At the DFT-PBE level, cobalt hafnium zirconium silicide (Co₄HfZrSi₄) (C2/m) (uniaxial [001] strain of -0.75%) shows an electronic density of states near the Fermi level (within about 0.2 eV) of 0.514 states/eV per atom, a strain energy Es of 0.539 meV/atom and a uniaxial stress (+ tensile, − compressive) of -1.778 GPa.

At the WC level, palladium nickel silicide (PdNiSi₂) (P2₁/m) (biaxially strained by -1% in the (001) plane) shows an electronic density of states near the Fermi level (within about 0.2 eV) of 0.337 states/eV per atom.

According to DFT (LDA), Fe4Co3Ni (Cmmm) has an electronic density of states near the Fermi level (within about 0.2 eV) of 0.927 states/eV per atom, an electron spin polarization in an energy window around EF of -59.30 % and a largest single-site spin moment (m_max) of 2.621 Bohr magnetons.

At the DFT-PBEsol level, MnFeCo2Ni4 (Pmm2) (+2% uniaxial strain along [100]) shows an electronic density of states near the Fermi level (within about 0.2 eV) of 0.968 states/eV per atom, an electron spin polarization in an energy window around EF of -34.29 % and a largest single-site spin moment (m_max) of 3.138 Bohr magnetons.

At the DFT-PBE level, Nb5C2N3 (R-3m) (+2% biaxial strain in the (10-10) plane) (remark: doubtful) shows an electronic density of states near the Fermi level (within about 0.2 eV) of 0.410 states/eV per atom.

At the DFT-PBEsol level, TiTaGe₂Si₂ (F222) (sheared by +1.5% between the [010] and [001] axes) shows an electronic density of states near the Fermi level (within about 0.2 eV) of 0.282 states/eV per atom, a strain energy Es of 0.918 meV/atom and a shearing stress of 1.315 GPa.

According to DFT (r2SCAN), titanium nitride (TiN) (Fm3̄m) (keeping the ZrN lattice) has an electronic density of states near the Fermi level (within about 0.2 eV) of 0.591 states/eV per atom, a mean carrier speed at the Fermi energy of 5.442 10⁵ m/s, a Voigt–Reuss–Hill shear modulus of 82.87 GPa, an aggregate Young's modulus Y (VRH) of 188.5 GPa, an elastic constant C11 of 139.9 GPa and an elastic constant C12 of 60.10 GPa. When unstrained TiN (NaCl type, Fm-3m) is measured, the Young's modulus is 390 GPa. When unstrained TiN (cubic, Fm-3m) is measured, the shear modulus is 192 GPa.

At the DFT (LDA) level, tantalum tungsten telluride (TaWTe₄) (P6̄m2) shows an electronic density of states near the Fermi level (within about 0.2 eV) of 0.530 states/eV per atom.

According to DFT (r2SCAN), hafnium tungsten titanium carbide (HfWTi₃C₅) (R3m) (-1.5% biaxial (0001) strain at constant perpendicular cell length) has an electronic density of states near the Fermi level (within about 0.2 eV) of 0.190 states/eV per atom.

According to DFT-PBEsol, cobalt boride (Co₃B) (P3̄m1) has an electronic density of states near the Fermi level (within about 0.2 eV) of 0.951 states/eV per atom, a mean carrier speed at the Fermi energy of 2.932 10⁵ m/s, an electron spin polarization in an energy window around EF of -49.85 % and a largest single-site spin moment (m_max) of 1.706 Bohr magnetons. In experiments on Co3B (Pnma), the ordered moment is 1.116 μB (for Co, saturation magnetization).

According to WC, CGeSi₄ (Imm2) (uniaxial [100] strain of +3%) has an electronic density of states near the Fermi level (within about 0.2 eV) of 0.103 states/eV per atom.

At the DFT-PBEsol level, the Ru-Ir-Ni-Al compound Ru₂IrNiAl₄ (R3̄m) shows an electronic density of states near the Fermi level (within about 0.2 eV) of 0.181 states/eV per atom.